| crystal | symmetry | system | theory | remark | result | experiment |
|---|---|---|---|---|---|---|
| Zr2TiN | P6_3/mmc | - | r2SCAN meta-GGA | - | theoretical density 6.036 g/cm^3; mean NN distance 2.475 Å; unit-cell edge length a 3.203 Å; c-axis lattice parameter 15.13 Å; average of the 12 shortest interatomic distances from the Ti site 3.139 Å | - |
| WMoC | P3m1 | - | DFT (PBEsol) | - | theoretical density 13.13 g/cm^3; mean NN distance 2.106 Å; unit-cell edge length a 3.033 Å; c-axis lattice parameter 4.630 Å; average of the 3 shortest interatomic distances from the W site 2.106 Å | - |
| CuIr | P4/mmm | - | DFT (PBEsol) | - | theoretical density 16.43 g/cm^3; mean NN distance 2.629 Å; unit-cell edge length a 2.645 Å; c-axis lattice parameter 3.695 Å; average of the 12 shortest interatomic distances from the Cu site 2.634 Å | - |
| matlockite-type SrFBr | P4/nmm | - | DFT (PBEsol) | - | theoretical density 4.854 g/cm^3; mean NN distance 2.730 Å; unit-cell edge length a 4.185 Å; c-axis lattice parameter 7.287 Å; average of the 4 shortest interatomic distances from the Sr site 2.495 Å | a = 4.217, c = 7.337 Å |
| cubic Laves phase NaAu2 | - | - | DFT (PBEsol) | - | theoretical density 11.66 g/cm^3; mean NN distance 2.917 Å; unit-cell edge length a 7.801 Å; average of the 6 shortest interatomic distances from the Au site 2.758 Å | a = 7.818 Å (298 K) |
| CuRh | P-3m1 | - | DFT (PBEsol) | - | theoretical density 10.91 g/cm^3; mean NN distance 2.569 Å; unit-cell edge length a 2.629 Å; c-axis lattice parameter 8.461 Å; average of the 12 shortest interatomic distances from the Cu site 2.599 Å | - |
| titanium orthosilicate | F-43m | - | r2SCAN meta-GGA | doubtful: the cell's symmetry or starting geometry may have kept it from a lower structure | theoretical density 1.887 g/cm^3; unit-cell edge length a 7.898 Å | - |
| gold | Fm-3m | ε_biax = -1.5% in the (110) plane | DFT (PBEsol) | - | theoretical density 19.27 g/cm^3; mean NN distance 2.843 Å; minimum first-shell coordination distance d_min of Au 2.843 Å; longest center-to-vertex distance in the Au coordination polyhedron 2.970 Å; ε_zz (z normal to the (110) plane) 2.897 % | unstrained Au (Fm-3m): density 19.3 g/cm³ (pure) |